{"compound": "SrAlGeH", "space_group": "P3m1", "system": "(0001) biaxial strain, ε = +2%", "method": "GLLB-SC", "hole conductivity effective mass (directional harmonic mean) [mₑ]": 1.153}
{"compound": "CaZn2As2", "space_group": "P-3m1", "system": "P = 6 GPa", "method": "DFT-PBEsol", "hole conductivity effective mass (directional harmonic mean) [mₑ]": 0.155}
{"compound": "3R-copper aluminum oxide", "lab value": "hole mass = 0.9 m_e (delafossite 3R, single crystal, in the basal plane, 300 K, ARPES)", "method": "DFT (r2SCAN)", "remark": "doubtful", "hole conductivity effective mass (directional harmonic mean) [mₑ]": 1.935}
{"compound": "TaTiC2", "space_group": "P4/mmm", "method": "DFT-PBE", "atomic volume [A^3/atom]": 10.8}
{"compound": "α-Zr", "space_group": "P63/mmc", "system": "+2.4% uniaxial strain along [11-20]", "method": "PW91", "remark": "doubtful", "average electron speed at the Fermi level [10⁵ m/s]": 2.860}
{"compound": "ordered In0.25Al0.75Sb", "space_group": "P-43m", "method": "PET-OMAD-S (machine-learned potential)", "remark": "without LO-TO splitting", "highest Γ-point phonon frequency [cm⁻¹]": 316}
{"compound": "AuCuAl", "space_group": "F-43m", "method": "DFT (r2SCAN)", "wavenumber of the lowest-lying optical phonon at the Brillouin zone centre (negative if imaginary) [cm⁻¹]": 154.9}
{"compound": "NiAs-type MgSe", "space_group": "P63/mmc", "lab value": "MgSe (Fm-3m): formation enthalpy = -293 kJ/mol (powder, tabulated experimental enthalpy)", "method": "revTPSS", "formation energy from the elements [eV/atom]": -1.36}
{"compound": "TiTaWC3", "space_group": "I4mm", "method": "RPBE", "remark": "doubtful: it includes the strain energy of another functional's geometry", "formation energy from the elements [eV/atom]": -0.49}
{"compound": "PdSiGe", "space_group": "I-4m2", "method": "DFT (r2SCAN)", "wavenumber of the lowest-lying optical phonon at the Brillouin zone centre (negative if imaginary) [cm⁻¹]": 125.2}
{"compound": "B2NP", "space_group": "Amm2", "system": "-1.5% uniaxial strain along [100]", "method": "HSEsol", "theoretical band gap Eg [eV]": 0.92}
{"compound": "BN", "space_group": "F-43m", "system": "-3% uniaxial strain along [110]", "lab value": "unstrained BN (zinc blende, F-43m): bulk modulus = 400 GPa (300 K)", "method": "DFT-PBEsol", "bulk modulus K [GPa]": 419}
{"compound": "AlBP2", "space_group": "P-4m2", "method": "DFT-PBEsol", "GH [GPa]": 74.60, "modulus of elasticity (Hill average) [GPa]": 184.2, "highest Gamma-point phonon wavenumber of the calculated cell [cm⁻¹]": 665.8, "νH": 0.234, "polycrystalline P-wave velocity [km/s]": 9.032, "speed of sound (shear waves, polycrystal) [km/s]": 5.319}
{"compound": "ordered Zr0.5Ti0.5NiSn", "space_group": "P-4m2", "method": "PBE0", "theoretical band gap Eg [eV]": 1.37}
{"compound": "ordered K1.75Li0.25S", "space_group": "P-43m", "method": "DFT (r2SCAN)", "theoretical band gap Eg [eV]": 2.80}
{"compound": "RuGa", "space_group": "Pm-3m", "system": "using the RuSi cell parameters", "method": "DFT-PBEsol", "D(E) averaged from about 0.2 eV below to about 0.2 eV above EF [states/eV per atom]": 0.787, "average electron speed at the Fermi level [10⁵ m/s]": 5.254}
{"compound": "fluorite-type lead fluoride", "system": "P = 15 GPa", "lab value": "PbF2 (Fm-3m) at ambient pressure: volume = 17.38 Å³/atom (diffraction)", "method": "DFT-PBEsol", "atomic volume [A^3/atom]": 14.8}
{"compound": "zinc gallium selenide", "space_group": "I-4", "system": "using the ZnIn2Se4 cell parameters", "lab value": "unstrained ZnGa2Se4 (defect chalcopyrite, I-4): band gap = 2.2 eV (298 K, approximate)", "method": "HSE06@PBE", "theoretical band gap Eg [eV]": 2.02}
{"compound": "211 MAX phase Ti2CAl", "method": "DFT-PBE", "D(E) averaged from about 0.2 eV below to about 0.2 eV above EF [states/eV per atom]": 0.342}
{"compound": "3R-CuRhO2", "system": "(0001) biaxial strain, ε = -0.8%", "lab value": "unstrained CuRhO2 (R-3m): volume = 11.71 Å³/atom (diffraction)", "method": "optB88-vdW", "atomic volume [A^3/atom]": 12.1}
{"compound": "Ba3MgS4", "space_group": "Pm-3m", "method": "DFT (r2SCAN)", "CBM effective mass [mₑ]": 0.23}
{"compound": "zinc-blende ZnO", "system": "(001) biaxial strain, ε = -2%", "lab value": "unstrained ZnO (phase not stated): electron mass = 0.275 m_e (6 K, cyclotron resonance)", "method": "WC", "CBM effective mass [mₑ]": 0.12}
{"compound": "ScInN2", "space_group": "R3m", "system": "+1.6% biaxial strain in the (0001) plane", "method": "DFT-PBEsol", "atomic volume [A^3/atom]": 15.1}
{"compound": "FeSeS", "space_group": "P21212", "system": "superlattice period 2 + 2", "method": "DFT-PBEsol", "average κL at room temperature [W/m-K]": 21.39, "average lattice thermal conductivity of the isotopically pure crystal at room temperature [W/m-K]": 23.30}
{"compound": "2H-SnS2", "space_group": "P-3m1", "lab value": "band gap = 2.2 eV (2H, indirect)", "method": "r2SCAN0", "theoretical band gap Eg [eV]": 2.94}
{"compound": "antifluorite sodium selenide", "system": "(110) biaxial strain, ε = -2%", "method": "DFT-PBEsol", "polycrystalline P-wave velocity [km/s]": 4.228, "speed of sound (shear waves, polycrystal) [km/s]": 2.388, "Debye temperature (elastic) [K]": 269.4}
{"compound": "NaAgCl2", "space_group": "P4/mmm", "method": "DFT (LDA)", "Debye temperature (elastic) [K]": 232.4}
{"compound": "HfVCSi", "space_group": "P4/mmm", "method": "DFT (r2SCAN)", "D(E) averaged from about 0.2 eV below to about 0.2 eV above EF [states/eV per atom]": 0.646, "average electron speed at the Fermi level [10⁵ m/s]": 3.212}
{"compound": "InAl2PAs2", "space_group": "I-4m2", "system": "(001) biaxial strain, ε = -0.75%", "method": "DFT-PBEsol", "remark": "doubtful", "CBM effective mass [mₑ]": 0.11}
{"compound": "L12 ScGa3", "space_group": "Pm-3m", "lab value": "volume = 17.17 Å³/atom (diffraction)", "method": "DFT-PBEsol", "atomic volume [A^3/atom]": 16.6}
{"compound": "ordered Cd0.5Zn0.5Se", "space_group": "P-4m2", "method": "r2SCAN+SOC", "hole conductivity effective mass (directional harmonic mean) [mₑ]": 0.243}
{"compound": "δ′-NbN", "space_group": "P63/mmc", "system": "-2.4% biaxial strain in the (0001) plane", "lab value": "unstrained NbN (phase not stated): resistivity = 78 μΩ cm, resistivity = 58 μΩ cm, electron–phonon coupling constant = 0.95 (femtosecond pump-probe reflectivity)", "method": "DFT (r2SCAN)", "ab-plane electron-phonon resistivity at room temperature [μΩ·cm]": 19.39, "phonon contribution to the c-axis resistivity at room temperature [μΩ·cm]": 15.55, "electron-phonon coupling constant λ": 0.160, "electron mean free path λ (300 K) [nm]": 17.89}